Computed values

La1 Lu1 O2 S1 (P3m1, no. 156) by GW (G0W0 from PBE) (remark: doubtful) → calculated smallest direct gap 3.927 eV
Ge1 O6 Si2 (C222, no. 21), -2.4% biaxial strain in the (001) plane by HSE06@PBE → calculated smallest direct gap 6.411 eV
NaCl-type caesium chloride by HSE06@PBE → calculated smallest direct gap 6.203 eV; vs measured: CsCl (Pm-3m): band gap = 8.3 eV
InGaSeTe (C2) by rSCAN → calculated smallest direct gap 0.679 eV
rock-salt KCl (Fm-3m) by GW (G0W0 from LDA) → calculated smallest direct gap 8.119 eV; vs measured: band gap = 8.7 eV
W2S3Se (Cm), at 4 GPa by LDA (VWN) → calculated smallest direct gap 1.411 eV
W2Mo2Se7Te (Pm) by PBE0@PBE → calculated smallest direct gap 2.114 eV
ordered Sn₀.₁₂₅Si₀.₈₇₅ (P4̄3m, no. 215) by HSE06@PBE → calculated smallest direct gap 0.726 eV
CaAl2HfO6 (R32) by PBE → calculated smallest direct gap 3.860 eV
Ba1 Hf2 O6 Sn1 (P4/mmm, no. 123), at 10 GPa by HSE06@PBE → calculated smallest direct gap 4.309 eV
Hf1 S1 Te1, 2D sheet, +1% biaxial strain in its plane by PBE (remark: doubtful: the gap is so narrow that the bands may be crossed or inverted) → calculated smallest direct gap 0.641 eV
BaSrHfTiO6 (Pmm2) by GW (G0W0 from PBE) → calculated smallest direct gap 4.354 eV
Br2 K1 O8 Rb1 (R3m, no. 160) by LDA → calculated smallest direct gap 2.343 eV
Al2 N1 P1 (P3m1, no. 156), +0.5% biaxial strain in the (0001) plane by HSE06 → calculated smallest direct gap 0.238 eV
S6 Si1 Zn4 (Cc, no. 9) by HSE06@PBE → calculated smallest direct gap 2.730 eV
C1 Ge2 O6 (C222, no. 21), at 7.5 GPa by HSE06@PBE → calculated smallest direct gap 5.540 eV